Simulation summary

## tetragonal BiOI (P4/nmm), -0.8% biaxial strain in the (001) plane
r2SCAN+D3(BJ) results
theoretical E<sub>g</sub> (direct): 2.307 eV
lab value: unstrained BiOI (P4/nmm): smallest direct gap = 1.94 eV (298 K, optical absorption)

## Cu<sub>2</sub>GaAlO<sub>4</sub> (P-3m1)
r2SCAN meta-GGA results
elastic stiffness coefficient c<sub>33</sub>: 556.9 GPa
elastic stiffness coefficient c<sub>44</sub>: 36.85 GPa

## ordered PtSi<sub>0.5</sub>Ge<sub>0.5</sub> (Pmc2<sub>1</sub>), +0.75% axial strain in the [100] direction
PET-OMAD-S (machine-learned potential) results
volume per atom: 15.5 Å³ per atom

## zinc-blende indium(III) phosphide (F-43m)
r2SCAN meta-GGA results
volume per atom: 25.7 Å³ per atom
lab value: volume = 25.03 Å³/atom (diffraction)

## ordered PdGe<sub>0.5</sub>Si<sub>0.5</sub> (P2<sub>1</sub>)
DFT (PBEsol) results
ΔH<sub>f</sub>: -0.44 eV/atom

## LaScBr4Cl2 (Pm)
SCAN results
conduction-band effective mass: 1.96 m₀

## CsInS<sub>2</sub> (I4/mcm)
GW (G0W0@PBEsol) results
theoretical band gap: 3.44 eV

## Ge4SSe2Te (Pm)
LAK results
conduction-band effective mass: 0.25 m₀

## Cd<sub>3</sub>ZnSe<sub>2</sub>Te<sub>2</sub> (P3m1), uniaxial ε_[0001] = -4.5%, ε<sub>⊥</sub> = 0
DFT (PBE) results
theoretical band gap: 0.26 eV

## Nb<sub>3</sub>VC<sub>2</sub>N<sub>2</sub> (Cm), +1% axial strain in the [001] direction
DFT (PBEsol) results
longest C–neighbour distance in the first coordination sphere: 2.338 Å
mean transverse normal strain: -0.298 %

## gold monochloride, two-dimensional structure, cell parameters taken from AuBr
DFT (PBE) results
conduction band minimum below the vacuum level: 3.59 eV

## Pb<sub>2</sub>HgS<sub>2</sub>Te (P3m1)
PET-OMAD-S (machine-learned potential) results
ΔH<sub>f</sub>: -0.27 eV/atom

## TaSiC2 (P3m1)
PET-MAD-S 1.6 (machine-learned potential) results
VRH shear modulus G: 111.9 GPa
aggregate Young's modulus Y (VRH): 284.8 GPa
elastic stiffness coefficient c<sub>11</sub>: 366.9 GPa
elastic stiffness coefficient c<sub>12</sub>: 90.43 GPa
elastic stiffness coefficient c<sub>13</sub>: 138.5 GPa
elastic stiffness coefficient c<sub>33</sub>: 422.1 GPa

## ZrC (Fm-3m), on the lattice of TaC
DFT (PBE) results
K<sub>0</sub>: 392 GPa
lab value: unstrained ZrC (rock salt, Fm-3m): bulk modulus = 223.1 GPa (single crystal, from stiffness constants)

## Pt<sub>3</sub>In<sub>7</sub> (Im-3m)
DFT (PBEsol) results
ΔH<sub>f</sub>: -0.44 eV/atom

## yttrium tantalate (Cmmm)
DFT (PBEsol) results
aggregate shear-wave velocity V<sub>S</sub>: 3.374 km/s
Debye characteristic temperature from elastic data: 476.3 K

## K<sub>2</sub>PtC<sub>2</sub> (P-3m1)
SCAN results
volume per atom: 23.6 Å³ per atom

## SnO2 (P6222)
PBE+D3 results
volume per atom: 22.9 Å³ per atom
lab value: SnO2 (P42/mnm): volume = 11.92 Å³/atom (diffraction)

## KLaNb<sub>2</sub>O<sub>6</sub> (P4/mmm)
DFT (PBEsol) results
ρ<sub>calc</sub>: 5.922 g/cc
average nearest-neighbor distance: 2.159 Å
unit-cell parameter a: 4.021 Å
lattice parameter c: 7.977 Å
average distance from the Nb site to its 6 nearest neighbors: 2.009 Å

## Zr2Ti2CrN5 (Immm), +1.5% uniaxial strain along [100]
DFT (PBEsol) results
density of states within about 0.2 eV of the Fermi energy: 0.400 states/eV per atom
spin polarization P close to the Fermi level: 4.70 %
largest local magnetic moment (spin contribution): 2.494 μB
strain energy per atom: 2.829 meV atom⁻¹
uniaxial stress (+ tensile, − compressive): 5.926 GPa

## CaCu5-type SrCu<sub>5</sub> (P6/mmm)
r2SCAN meta-GGA results
lowest optical phonon frequency at Γ (imaginary shown as negative): 82.28 cm^-1

## TiSiTaC3 (Imm2)
DFT (PBE) results
unit-cell parameter a: 3.264 Å
length of lattice vector b: 3.271 Å
lattice parameter c: 14.26 Å
ρ<sub>calc</sub>: 6.393 g/cc
average nearest-neighbor distance: 1.987 Å

## SrSi<sub>6</sub>N<sub>8</sub> (Imm2), [001]–[100] shear strain: +4.5%
DFT (PBEsol) results
average nearest-neighbor distance: 1.774 Å
smallest first-neighbour distance of nitrogen: 1.678 Å
longest N–neighbour distance in the first coordination sphere: 1.778 Å

## beta-InSe (P63/mmc)
PBEsol+D3(BJ) results
volume per atom: 28.1 Å³ per atom

## T2-MgAl<sub>2</sub>C<sub>2</sub>, under biaxial strain of -2.4% in the (11-20) plane
DFT (PBEsol) results
unit-cell parameter a: 3.323 Å
lattice parameter c: 5.633 Å
ρ<sub>calc</sub>: 3.099 g/cc
average nearest-neighbor distance: 2.067 Å
smallest first-neighbour distance of carbon: 1.982 Å
longest C–neighbour distance in the first coordination sphere: 2.164 Å
lab value: unstrained MgAl2C2 (P-3m1): a = 3.368 Å

## CuNbO<sub>3</sub> (R-3c), under biaxial strain of -1% in the (0001) plane
HSE06 hybrid DFT results
theoretical band gap: 1.36 eV
lab value: unstrained CuNbO3 (phase not stated): band gap = 2.0 eV (approximate)

## STO (R3m), under biaxial strain of +2.25% in the (11-20) plane, other dimensions fixed
rigid-ion Morse (force field) results
remark: doubtful
strain energy per atom: 14.70 meV atom⁻¹
mean biaxial stress (tension positive): 8.205 GPa

## NaAg<sub>2</sub>PS<sub>4</sub> (I-42m), uniaxial ε_[001] = -3.6%, ε<sub>⊥</sub> = 0
HSE06@PBE results
theoretical band gap: 2.93 eV

## CrB-type strontium monosilicide (Cmcm), under biaxial strain of +1.2% in the (100) plane
DFT-LDA results
density of states within about 0.2 eV of the Fermi energy: 0.393 states/eV per atom

## SiCO<sub>4</sub> (C2)
DFT (PBE) results
remark: doubtful
hole conductivity effective mass (directional harmonic mean): 5.778 m₀

## LuNi<sub>5</sub> (P6/mmm), under biaxial strain of +2.4% in the (11-20) plane, other dimensions fixed
WC results
net magnetic moment μ: 0.26 Bohr magnetons per atom

## Li<sub>2</sub>TiWO<sub>6</sub> (R3)
PW91 results
ΔH<sub>f</sub>: -2.56 eV/atom